When ferric niobate (C2/m) is calculated with r2SCAN+U, the volume is 12.8 Å³/atom. Measurements on it find a volume of 12.11 Å³/atom (diffraction). We ran DFT-r2SCAN on Li₅Sr₃CuSi₃O₁₂ (P2₁) and found that its volume is 11.3 Å³/atom. When Be3N2 (Pmma) (no spin) is calculated with DFT-r2SCAN, the volume is 6.7 Å³/atom. In the lab, Be3N2 (Ia-3) shows a volume of 6.75 Å³/atom (diffraction). When thorium(II) oxide (Fm3̄m) is calculated with DFT-r2SCAN, the volume is 16.4 Å³/atom. We ran DFT-r2SCAN on La2BC (C2/m) and found that its volume is 23.8 Å³/atom. We ran r2SCAN+rVV10 on CuBeGaSeS2 (Cc) and found that its volume is 17.9 Å³/atom. When In₄Al₂S₉ (P2₁) is calculated with r2SCAN+rVV10, the volume is 22.8 Å³/atom. We ran DFT-r2SCAN on Sm₂NiSiF₂ (P6₃/mmc) and found that its volume is 17.1 Å³/atom. When AgScSi₂O₆ (C2/c) is calculated with DFT-HSE06, the volume is 11.8 Å³/atom. We ran DFT-r2SCAN on Mo₄Si₇ (P4̄c2) and found that its volume is 14.4 Å³/atom. We ran DFT-r2SCAN on Cs2Zn3Te2S2 (Ima2) and found that its volume is 31.0 Å³/atom. When Cs2Cd3S4 (Ibam) is calculated with r2SCAN+rVV10, the volume is 28.9 Å³/atom. We ran r2SCAN+rVV10 on LiMgMnIn₁₃GaAs₁₆ (C2) and found that its volume is 26.7 Å³/atom. When B5C6N5 (Cm) is calculated with r2SCAN+rVV10, the volume is 8.8 Å³/atom. We ran DFT-r2SCAN on Nb₄O₅N₃ (Pmm2) and found that its volume is 13.0 Å³/atom. We ran r2SCAN+U on Sr₃FeGaO₆ (Cmcm) and found that its volume is 13.8 Å³/atom.